Calculated properties

When $\mathrm{V_{Mn}}^{×}$ in cubic Ta-Nb-Mo-Mn compound TaNbMoMn (space group F$\bar{4}$3m) (32 atoms per supercell, pure elements as reference) is calculated with DFT-LDA (remark: doubtful: it includes the strain energy of another functional's geometry), the E$_{f}$ is 3.07 eV.

We ran r²SCAN on cubic Hf-Cu-In compound HfCu$_{2}$In (space group Fm$\bar{3}$m) and found that its computed band-gap energy is 0.00 eV.

When the (001) surface of Pd2Au (space group C2/c) (6.9 Å film) is calculated with PET-MAD-S 1.6 (machine-learned potential), the γ$_{surf}$ is 1.23 J/m2.

We ran PBEsol+D3(BJ) on $\mathrm{V_{Se}}^{×}$ (site 2 of 2) in monoclinic Ba$_{2}$SSe$_{3}$Si (space group P2$_{1}$/m) (28 atoms per supercell, pure elements as reference) (remark: doubtful: it includes the strain energy of another functional's geometry) and found that its E$_{f}$ is 2.61 eV.

We ran SevenNet-0 (machine-learned potential) on CaPdPtGe2 (space group I-4m2) (remark: without LO-TO splitting) and found that its highest Γ-point phonon frequency is 207 cm-1.

We ran HSE on the (11$\bar{2}$0) face of rhombohedral CHfSZr (space group R3m) (5.0-Å-thick slab) (remark: doubtful: it includes the strain energy of another functional's geometry) and found that its γ$_{surf}$ is 2.42 J/m2.

When Pb substituting for Sb in Ti2Ni9Sb (space group P4/mmm) (1 in 4) is calculated with SOGGA, the substitution energy E$_{sub}$ is 1.20 eV.

We ran DD-r2SCANH on $\mathrm{V_{In}}^{×}$ (site 7 of 7) in monoclinic AlAs$_{4}$In$_{7}$P$_{4}$ (space group Pm) (cell size N$_{atoms}$ = 32) (remark: doubtful: the moment doesn't fit the electron count, so bands are partly filled on this k-mesh) and found that its computed electronic gap between occupied and empty levels is 0.000 eV, its total magnetization of the cell is 1.5 μB and its largest local magnetic moment (spin contribution) is 0.413 μB.

When the (110) surface of FeAuSb4 (space group P2/m) (12.5 Å film) is calculated with r²SCAN, the electronic DOS in a window of about ±0.2 eV centered on the Fermi energy is 0.277 states/eV per atom.

When $\mathrm{Mn_{V}}^{×}$ in trigonal BaK$_{2}$MnO$_{8}$V$_{2}$ (space group P$\bar{3}$m1) (cell size N$_{atoms}$ = 28) is calculated with LDA+U, the total magnetization of the cell is 12 μB and the largest local magnetic moment (spin contribution) is 4.566 μB.

We ran r²SCAN on monoclinic BCaCo$_{4}$Ga$_{3}$Sr (space group C2) and found that its average nearest-neighbor distance around Ga (CN = 4) is 2.333 Å and its average nearest-neighbor distance around B (CN = 4) is 1.947 Å.

When a neutral H interstitial in RbNa2H3 (space group Immm) (30-atom cell) is calculated with GGA-PBEsol, the total magnetization of the cell is 1 μB and the largest local magnetic moment (spin contribution) is 0.031 μB.

When 4Ha-niobium diselenide is calculated with r2SCAN+D3(BJ), the unit-cell parameter a is 3.458 Å and the c lattice constant is 25.24 Å. Experiment gives it a = 3.48, c = 25.45 Å (diffraction).

When a neutral Si vacancy in AuCu4Si (space group C2/m) (24-atom cell) is calculated with GGA-PBEsol (remark: doubtful), the electronic DOS in a window of about ±0.4 eV centered on the Fermi energy is 0.303 states/eV per atom.

We ran mBEEF on a sheet of Sn3Pt2S10 (space group C2/m) (1 layer) and found that its computed direct gap E$_{g}$,dir is 2.156 eV.

We ran GGA-PBEsol on the (100) face of tetragonal Ti-Ta compound TiTa (space group P4/nmm) (14.7-Å-thick slab) and found that its electronic DOS in a window of about ±0.2 eV centered on the Fermi energy is 1.601 states/eV per atom.

When orthorhombic Y-In-Sc-Pd compound YIn$_{2}$Sc$_{3}$Pd$_{6}$ (space group Immm) is calculated with r2SCAN+D3(BJ)-ATM, the volume is 18.0 Å³/atom.

When $\mathrm{V_{Ge}}^{×}$ (site 6 of 6) in triclinic CGe$_{6}$Si$_{6}$Sn (space group P1) (28 atoms per supercell, pure elements as reference) is calculated with HSE (remark: doubtful: it includes the strain energy of another functional's geometry), the E$_{f}$ is 1.82 eV.

We ran DFT-LDA on the (100) face of orthorhombic Fe-Ni compound Fe$_{3}$Ni$_{2}$ (space group Pmna) (8.0-Å-thick slab) and found that its total magnetic moment per atom is 1.77 μB/atom.

When ZnCdSn2As3Sb (space group P1) is calculated with B1WC (remark: doubtful: it includes the strain energy of another functional's geometry), the mixing energy relative to Cd$_{2}$Sn$_{2}$As$_{3}$Sb and Zn$_{2}$Sn$_{2}$As$_{3}$Sb in the C2 structure is 5.974 meV per atom.

When $\mathrm{Pb_{Sn}}$ (site 1 of 3) in monoclinic Ge$_{6}$SiSn$_{3}$ (space group Cm) (1 out of 9) is calculated with r²SCAN, the electronic DOS in a window of about ±0.4 eV centered on the Fermi energy is 0.037 states/eV per atom.

When the (100) face of monoclinic Mn-Pd compound MnPd$_{10}$ (space group C2/m) (13.4-Å-thick slab) is calculated with vdW-DF2 (remark: doubtful: it includes the strain energy of another functional's geometry), the γ$_{surf}$ is 1.14 J/m2.

When orthorhombic AsBa$_{4}$Sb$_{3}$Y$_{4}$ (space group Amm2) is calculated with r²SCAN, the heat of formation is -1.02 eV per atom.

When the (110) face of orthorhombic InPd$_{2}$RhSn$_{2}$Y$_{3}$ (space group Amm2) (3.6-Å-thick slab) is calculated with r2SCAN+SOC (remark: doubtful), the electronic DOS in a window of about ±0.2 eV centered on the Fermi energy is 0.705 states/eV per atom.